First-principles data

copper nickel titanium sulfide Cu$_2$NiTi$_3$S$_8$ (space group R$\bar{3}$m, #166), Pd substituting for Cu, 1 in 4
functional: DFT (PBE)
near-Fermi-level density of states (DOS, window half-width ≈ 0.4 eV): 0.430 states/eV per atom
spin polarisation of the electronic states near the Fermi level: -2.08 %
net spin magnetic moment per cell: 1.044 μB
largest atomic spin magnetic moment: 0.875 μB

ordered Mg$_{0.5}$Zn$_{0.5}$O (space group R3m, #160)
functional: DFT (PBEsol)
atomic volume: 11.8 Å3/atom

Pd-Hf compound PdHf$_2$ (space group Fm$\bar{3}$m, #225), neutral vacancy on the Pd sublattice, 24-atom cell, Hf-rich
functional: r²SCAN+D3(BJ)
formation energy E$_f$: 2.94 eV

Hf-Au compound Hf$_2$Au (space group I4/mmm, #139), (110) face, 11.3 Å film
functional: r2SCAN meta-GGA
near-Fermi-level density of states (DOS, window half-width ≈ 0.2 eV): 0.943 states/eV per atom

zirconium tin sulfide ZrSnS$_4$ (space group P2/m, #10)
functional: DFT-LDA
remark: doubtful: it includes the strain energy of another functional's geometry
formation energy: -1.03 eV per atom

Zn$_3$S$_2$Se (space group I$\bar{4}$m2, #119), under -1.5% of biaxial strain in the (001) plane
functional: HSE06@PBE
calculated maximum gap around the Fermi energy: 2.935 eV
calculated HOMO-LUMO gap: 2.935 eV

ordered SnS$_{1.5}$Se$_{0.5}$ (space group Cm, #8), sheet, 1 layer
functional: optB86b-vdW
remark: doubtful
electron affinity: 5.28 eV

ordered LaSe$_{0.75}$S$_{0.25}$ (space group Pm$\bar{3}$m, #221), N substituting for S, 1 in 4
functional: MACE-MPA-0 (machine-learned potential)
substitution energy E$_{sub}$: 2.18 eV

Cs3Bi2Br9 (space group P-3m1)
functional: DFT (PBEsol)
atomic volume: 38.0 Å3/atom
measured: volume = 38.79 Å³/atom (diffraction)

ordered Sn$_{0.1}$Si$_{0.4}$Ge$_{0.5}$ (space group Cm, #8), neutral vacancy on the Ge sublattice (site 5 of 5), 30-atom cell, from the pure elements
functional: PW91
remark: doubtful: it includes the strain energy of another functional's geometry
formation energy E$_f$: 1.98 eV

tungsten sulfide WS$_2$, neutral vacancy on the S sublattice in a sheet, 36-atom cell, W-rich
functional: PET-OMat-S (machine-learned potential)
formation energy E$_f$: 1.75 eV

ordered BaSe$_{0.75}$S$_{1.25}$ (space group P1, #1)
functional: DFT-LDA
atomic volume: 28.6 Å3/atom

BaCO$_3$ (space group Pnma, #62), (001) face, 4.4 Å film
functional: PBE+D3(BJ)
electron affinity: 0.93 eV

PAsO$_4$ (space group Pnma, #62), sheet, 2 layers
functional: r²SCAN+D3(BJ)
remark: doubtful
directional harmonic mean hole mass ⟨1/m$_h$*⟩⁻¹: 5.520 m0

ordered Pt$_2$Ge$_{0.5}$Si$_{0.5}$ (space group Cmmm, #65)
functional: r2SCAN meta-GGA
a-axis length: 5.620 angstrom
lattice parameter b: 6.071 angstrom
length of lattice vector c: 5.638 angstrom

rock-salt ScP (space group Fm$\bar{3}$m, #225), (001) face, 5.3 Å film
functional: PET-MAD-S 1.6 (machine-learned potential)
surface energy γ: 0.86 J m⁻²

LaTaO4 (space group P2/c), (010) surface, 11.3 Å film
functional: r2SCAN meta-GGA
calculated electronic band gap: 4.42 eV

Lu2InSbO6 (space group R3)
functional: DFT (PBE)
electron band mass: 1.38 m0

simple cubic Ge (space group Pm-3m), Sn substituting for Ge, 1 in 32
functional: DFT (PBE)
near-Fermi-level density of states (DOS, window half-width ≈ 0.4 eV): 0.482 states/eV per atom

ordered Hf$_{0.5}$Zr$_{0.5}$Si (space group Pmc2$_1$, #26), (010) face, 10.6 Å film
functional: DFT (PBE)
average nearest-neighbour interatomic distance: 2.574 angstrom
film thickness measured between the outermost atomic centers: 9.517 angstrom
shortest interatomic distance d$_{min}$: 2.423 angstrom

gallium arsenide GaAs, (110) film, about 8 Å thick, with Sb for the outermost As
functional: DFT (PBE)
electron affinity: 3.82 eV

CdI2-type FeBr$_2$ (space group P$\bar{3}$m1, #164)
functional: DFT-LDA
near-Fermi-level density of states (DOS, window half-width ≈ 0.2 eV): 1.267 states/eV per atom
average Fermi velocity: 0.819 10⁵ m/s
spin polarisation of the electronic states near the Fermi level: -100 %
largest atomic spin magnetic moment: 3.328 μB
measured: ordered moment = 4.4 μB (hexagonal, for Fe, neutron diffraction)

TiNb3Ru6Al2 (space group P-3m1), (10-10) surface, 11.3 Å film
functional: r2SCAN meta-GGA
near-Fermi-level density of states (DOS, window half-width ≈ 0.2 eV): 0.496 states/eV per atom

antifluorite Mg2Ge (space group Fm-3m), Sn substituting for Ge, 1 in 16
functional: r2SCAN meta-GGA
substitution energy E$_{sub}$: 0.45 eV